Q: What does PBE+U give for monoclinic Mg2VAlO5 (space group Cc, no. 9)?
A: The highest spin magnetic moment among all atomic sites is 1.880 μ_B.

Task: estimate the DFT-PBEsol result for Sr2Mn2O5 (space group P4/mmm) (started as P4/mmm) (remark: not the ground state).
Answer: theoretical electronic band gap 0.00 eV

Q: What does GW (G0W0@PBE) give for trigonal Mg2ZnO3 (space group P-3m1, no. 164) (uniaxially strained by +1.6% along [0001], zero transverse strain)?
A: The theoretical lowest direct band-gap energy E_dir is 5.118 eV.

Q: What does DFT-HSE06 give for monoclinic Mg4CuGaO6 (space group P2/m, no. 10) (pressure: 8 GPa)?
A: The theoretical lowest direct band-gap energy E_dir is 2.331 eV.

Task: estimate the DFT-PBEsol result for tetragonal BaMnO2S (space group P4/mmm, no. 123).
Answer: crystallographic density Dx 5.678 g/cm3, average nearest-neighbor distance 2.252 Å, a-axis length 4.082 Å, lattice constant c 4.498 Å and ⟨dNN⟩ (Mn site, 4-fold coordination) 2.041 Å

Task: estimate the MACE-MPA-0+D3(BJ) (machine-learned potential) result for trigonal Ti2ZrS6 (space group P-3m1, no. 164).
Answer: bulk modulus B0 43 GPa

Task: estimate the DFT-PBE result for tetragonal Rh2Cu (space group I4/mcm, no. 140).
Answer: DOS near EF (about ±0.2 eV) 1.377 states/eV per atom, spin polarisation in the vicinity of the Fermi level -14.86 % and highest spin magnetic moment among all atomic sites 0.810 μ_B

Task: estimate the PET-MAD-S 1.6 (machine-learned potential) result for tetragonal ordered Mg0.625Cd0.375S (space group P-4, no. 81).
Answer: E_f -1.36 eV/atom

Q: What does PET-OMat-S+D3(BJ) (machine-learned potential) give for trigonal SnPt2S3Se3 (space group P3m1, no. 156) (-0.75% axial strain in the [11-20] direction) (remark: doubtful: it relaxed to a cell whose proportions differ from the given one's by over 8%)?
A: The volume per atom is 20.1 Å³ per atom.

Q: What does DFT-PBE give for monoclinic Ta3VSe10 (space group Pm, no. 6) (remark: doubtful: it includes the strain energy of another functional's geometry)?
A: The E_f is -0.35 eV/atom.

Q: What does DFT-PBE give for V2CrB (space group Pnma)?
A: The E_f is -0.27 eV/atom.

Task: estimate the DFT-r2SCAN result for cubic elemental iron (space group Fm-3m, no. 225) (remark: doubtful).
Answer: stiffness matrix element C44 270.2 GPa, VRH Poisson's ratio 0.255, longitudinal sound velocity vl (polycrystalline) 7.758 km/s, isotropic aggregate VS 4.452 km/s and Debye temperature from elastic constants 684.9 K
In the lab, Fe (Im-3m) shows a longitudinal speed of sound of 5.95 km/s (polycrystal, 295 K) and a Debye temperature of 457 K (calorimetric, from low-temperature heat capacity). In the lab, Fe (bcc, Im-3m) shows a Poisson's ratio of 0.3. In the lab, Fe (phase not stated) shows a transverse speed of sound of 3240 m/s (polycrystal, 293 K, isotropic, unbounded solid).

Q: What does DFT-PBEsol give for HgIn (space group R-3m) (+2.4% biaxial strain in the (0001) plane)?
A: The DOS near EF (about ±0.2 eV) is 0.432 states/eV per atom, the Fermi-surface average of vF is 12.65 10⁵ m/s and the mean in-plane normal stress in the tension-positive convention is 1.003 GPa.

Task: estimate the DFT-PBE result for a sheet of PbSeO3 (-1.5% biaxial strain in its plane).
Answer: electron affinity χ 1.80 eV

Task: estimate the rev-vdW-DF2 result for cubic Cs2KYF6 (space group Fm-3m, no. 225).
Answer: theoretical electronic band gap 7.09 eV

Q: What does DFT-r2SCAN give for KLaCr2O6 (space group P4/mmm) (at 4 GPa)?
A: The net magnetic moment μ is 0.40 μB per atom.